DFT results

Q: What does rev-vdW-DF2 give for HgN₃ (mercury(I) azide) (P2₁/c)?
A: The calculated lowest direct bandgap is 2.307 eV.

As measured, CTa2 (P-3m1) at ambient pressure has a volume of 13.77 Å³/atom (293 K, diffraction).
Q: What does PET-OMat-S (machine-learned potential) give for anti-CdI2-type CTa₂ (under an applied pressure of 7.5 GPa)?
A: The atomic volume is 13.5 Å³ per atom.

Q: What does HSE06 hybrid DFT give for SiGe (P-6m2) ((10-10) biaxial strain, ε = +1.5%)?
A: The c is 13.03 angstrom, the density is 3.834 g/cm³, the mean nearest-neighbor separation is 2.400 angstrom, the shortest Ge–neighbor distance in the first coordination shell is 2.402 angstrom, the maximum distance from Ge to its first-shell neighbors is 2.506 angstrom and the ε⊥ (normal to the (10-10) plane) is -0.620 %.

Q: What does SG4 give for Li₂BeSnSe₄ (I-4) (under an applied pressure of 0.5 GPa)?
A: The atomic volume is 22.3 Å³ per atom.

Q: What does AM05 give for K₂CuC₂O₆ (Fdd2) (under an applied pressure of 6 GPa)?
A: The largest atomic spin magnetic moment is 0.530 μB.

Task: estimate the BEEF-vdW result for CdSc2Ni (P4/mmm).
Answer: E_f -0.39 eV per atom

Task: estimate the PET-OMat-S (machine-learned potential) result for CoNi₂Cu₃Al₆ (Pm).
Answer: isotropic shear modulus μ (Hill approximation) 58.77 GPa, VRH-averaged elastic modulus E 154.5 GPa, νH 0.315, isotropic aggregate VP 6.093 km s⁻¹, shear sound speed (polycrystalline) 3.170 km s⁻¹ and elastic Debye temperature θD 454.9 K

Q: What does DFT-LDA give for C₈H₅ClP₄ (P-1) (remark: doubtful: it includes the strain energy of another functional's geometry)?
A: The E_f is 0.20 eV per atom.